{"formula": "NaPd3H2", "sg": "Cmmm, #65", "xc": "anisotropic Eliashberg theory in PBEsol", "T_c (aniso. Eliashberg) [K]": 5.2}
{"formula": "Zr2MoPd", "sg": "P4/mmm, #123", "xc": "anisotropic Eliashberg theory in PBEsol", "T_c (aniso. Eliashberg) [K]": 0.7}
{"formula": "ThB6", "sg": "Pm-3m, #221", "xc": "anisotropic Eliashberg theory in PBEsol", "T_c (aniso. Eliashberg) [K]": 0.0, "experimental value": "superconducting temperature = 0.74 K"}
{"formula": "Pd6PbSe2", "sg": "I4mm, #107", "xc": "anisotropic Eliashberg theory in PBEsol", "T_c (aniso. Eliashberg) [K]": 0.4}
{"formula": "ZrRuSb", "sg": "F-43m, #216", "xc": "anisotropic Eliashberg theory in PBEsol", "T_c (aniso. Eliashberg) [K]": 6.0}
{"formula": "Mg2TlPb", "sg": "Fm-3m, #225", "xc": "anisotropic Eliashberg theory in PBEsol", "T_c (aniso. Eliashberg) [K]": 2.7}
{"formula": "Zr4Nb5WAl2", "sg": "Amm2, #38", "xc": "anisotropic Eliashberg theory in PBEsol", "T_c (aniso. Eliashberg) [K]": 15.3}
{"formula": "MgIn3", "sg": "Pm-3m, #221", "xc": "anisotropic Eliashberg theory in PBEsol", "T_c (aniso. Eliashberg) [K]": 1.1}